DFT results

monoclinic C2H4Ba2F2O6S2 (P21/c) by r2SCAN+rVV10 (remark: without LO-TO splitting) => highest optical phonon frequency at Γ 3140 1/cm
Ba2SmInSe5 (Cmc21) by r2SCAN+rVV10 (remark: without LO-TO splitting) => highest optical phonon frequency at Γ 247 1/cm
orthorhombic ZnSr2AsP (Cmc21) by r2SCAN+rVV10 (remark: without LO-TO splitting) => highest optical phonon frequency at Γ 266 1/cm
marcasite-type CoSb2 by r2SCAN meta-GGA (remark: has imaginary modes; without LO-TO splitting) => highest optical phonon frequency at Γ 251 1/cm
orthorhombic K2P2S6 (Immm) by r2SCAN+rVV10 (remark: without LO-TO splitting) => highest optical phonon frequency at Γ 667 1/cm
Na3SbSe3 (P213) by r2SCAN+rVV10 (remark: without LO-TO splitting) => highest optical phonon frequency at Γ 227 1/cm; vs observed: highest zone-centre phonon = 214 cm⁻¹ (powder, FT-Raman)
Bi3AsS3 (P21/m) by r2SCAN+rVV10 (remark: has imaginary modes; without LO-TO splitting) => highest optical phonon frequency at Γ 305 1/cm
rhombohedral SnBi2SrO6 (R3) by r2SCAN meta-GGA (remark: without LO-TO splitting) => highest optical phonon frequency at Γ 592 1/cm